DFT results

We ran r²SCAN+rVV10 on Pt₁₇Ag₈Ge₃ (R32, rhombohedral) and found that its calculated E_gap is 0.00 eV.
We ran r²SCAN+D4 on half-Heusler HfRhSb (F-43m, cubic) and found that its calculated E_gap is 1.25 eV.
We ran r²SCAN+rVV10 on NaGaSiTe4 (I-4) and found that its calculated E_gap is 0.47 eV.
When monocalcium gallate (Fd-3m, cubic) is calculated with r2SCAN, the calculated E_gap is 3.47 eV.
When CsCu₂Br₃ (Cmcm, orthorhombic) is calculated with r²SCAN+rVV10, the calculated E_gap is 1.88 eV. Experiment gives it an optical gap of 3.89 eV (powder, photoluminescence excitation peak at room temperature).
When KTa(BO₃)₂ (R-3, rhombohedral) is calculated with HSE06, the calculated E_gap is 5.16 eV.
When GaAlI₄ (I-4, tetragonal) is calculated with r²SCAN+rVV10, the calculated E_gap is 2.80 eV.
We ran PBE on KNi₂Si₂ (I4/mmm, tetragonal) and found that its calculated E_gap is 0.00 eV.
When YAgSe₂ (P2₁2₁2₁, orthorhombic) is calculated with HSE06, the calculated E_gap is 1.99 eV.
When magnesium aluminium oxide spinel is calculated with r2SCAN, the calculated E_gap is 6.20 eV.
When RbIO3 (R3m) is calculated with r2SCAN, the calculated E_gap is 3.24 eV. As measured, it has an optical gap of 4.0 eV (at an unstated temperature).
We ran r²SCAN+rVV10 on LaSbSe (I4/mmm, tetragonal) and found that its calculated E_gap is 0.00 eV.
We ran evGW0 on Na2Be2O3 (P21/c) and found that its calculated E_gap is 8.19 eV.
We ran r²SCAN+rVV10 on Li2BaI4 (P4/nbm) and found that its calculated E_gap is 4.34 eV.
When ZnIr₂S₄ (Fd-3m, cubic) is calculated with HSE06, the calculated E_gap is 2.13 eV.
We ran HSE06 on CoAl₃O₆ (R-3, rhombohedral) and found that its calculated E_gap is 4.85 eV.
We ran G0W0 with spin-orbit coupling on Cs2NaBiCl6 (P-3m1) and found that its calculated E_gap is 5.00 eV. As measured, Cs2NaBiCl6 (Fm-3m) has an optical gap of 3.42 eV (UV-vis absorption).
We ran r²SCAN+rVV10 on HgBe₂F₆ (C2/c, monoclinic) and found that its calculated E_gap is 3.72 eV.
When CsIrPb4 (P4/nbm) is calculated with PBE, the calculated E_gap is 0.00 eV.
When Li2PbO3 (C2/m) is calculated with HSE06, the calculated E_gap is 3.01 eV.
We ran PBE on dilithium peroxide (Fm-3m, cubic) (no spin) and found that its calculated E_gap is 0.00 eV. Experiment gives LiO (P63/mmc) an optical gap of 3.0 eV (powder, 295 K, UV/Vis diffuse reflectance).
When KNaLaNbO5 (P4/nmm) is calculated with r2SCAN, the calculated E_gap is 4.05 eV.
When Y2Ru2I (P-6m2) is calculated with r2SCAN, the calculated E_gap is 0.00 eV.
When LaZn₃P₃ (Pnma, orthorhombic) is calculated with r²SCAN+rVV10, the calculated E_gap is 0.34 eV. When LaZn3P3 (hexagonal ScAl3C3-type, P63/mmc) is measured, the band gap is 0.4 eV (powder, UV-Vis diffuse reflectance).
We ran DD-r²SCANH with spin-orbit coupling on Zn2ScO2N (P-3m1) and found that its calculated E_gap is 2.43 eV.
We ran r2SCAN on CaYSi₂ (Pmmn, orthorhombic) and found that its calculated E_gap is 0.00 eV.
We ran HSE06 on GaAl3O6 (Cm) and found that its calculated E_gap is 5.71 eV. As measured, GaAl3O6 (alloy, R-3c) has a band gap of 7.88 eV (film, XPS energy-loss onset).
When SmIrSi₃ (I4mm, tetragonal) is calculated with r2SCAN (remark: 4f levels left out), the calculated E_gap is 0.00 eV.
When potassium bromoplatinite (P4/mmm, tetragonal) is calculated with r²SCAN+rVV10, the calculated E_gap is 1.65 eV.
When Al₂TeSe (P-3m1, trigonal) is calculated with HSE06, the calculated E_gap is 1.64 eV.
We ran r2SCAN on YBi₂HO₄ (P4/mmm, tetragonal) and found that its calculated E_gap is 2.18 eV.
We ran HSE06 on spinel-like lithium cobalt dioxide and found that its calculated E_gap is 4.36 eV.